In experiments on K (bcc, Im-3m), the shear modulus is 1.3 GPa, the Young's modulus is 3.54 GPa (90 K) and the Poisson's ratio is 0.35. PBEsol gives fcc potassium a density of states within about 0.2 eV of the Fermi level of 0.760 states/eV per atom, a mean Fermi velocity of 8.116 10⁵ m/s, a shear modulus (Hill average) of 1.32 GPa, a Young's modulus (Hill average) of 3.55 GPa, an energy relative to the bcc structure of 1.99 meV/atom and a Poisson's ratio (Hill average) of 0.340.

PBEsol gives HfMoN (P3m1) a density of states within about 0.2 eV of the Fermi level of 0.304 states/eV per atom, a mean Fermi velocity of 5.811 10⁵ m/s, a shear modulus (Hill average) of 128.2 GPa, a Young's modulus (Hill average) of 326.3 GPa, an elastic constant C11 of 441.9 GPa and an elastic constant C12 of 114.2 GPa.

As measured, Nb (Im-3m) at ambient pressure has a plasma energy of 7.91 eV (from infrared Drude fit, optical) and a product of resistivity and mean free path of 3.72 10⁻¹⁶ Ω m² (the material constant of Mayadas et al.). PBE gives niobium (Nb) (Im-3m) (at p = 6 GPa) a density of states within about 0.2 eV of the Fermi level of 1.521 states/eV per atom, a mean Fermi velocity of 5.606 10⁵ m/s, a Drude plasma energy (mean over directions) of 9.280 eV and a resistivity times mean free path, ρλ (mean over directions) of 3.893 10⁻¹⁶ Ω m².

PBE predicts that TiAl3-type TaGa$_{3}$ ((001) biaxial strain, ε$_{∥}$ = +2.4%, ε$_{⊥}$ = 0) has a density of states within about 0.2 eV of the Fermi level of 0.267 states/eV per atom, an energy relative to the unstrained cell of 18.14 meV/atom and a mean in-plane stress, positive in tension of 6.630 GPa.

PBEsol predicts that cubic scandium nitride ([110] axis strained uniaxially by +2.4%) has a density of states within about 0.2 eV of the Fermi level of 0.029 states/eV per atom, an energy relative to the unstrained cell of 7.656 meV/atom and a uniaxial stress, positive in tension of 9.024 GPa.

PBE predicts that rock-salt YS (Fm-3m) (at 1.5 GPa) has a density of states within about 0.2 eV of the Fermi level of 0.438 states/eV per atom and a mean Fermi velocity of 9.117 10⁵ m/s.

LDA gives Li$_{2}$PtIn (F-43m) a density of states within about 0.2 eV of the Fermi level of 0.339 states/eV per atom and a mean Fermi velocity of 9.136 10⁵ m/s.

r²SCAN predicts that NbSiC (P4/nmm) has a density of states within about 0.2 eV of the Fermi level of 0.444 states/eV per atom.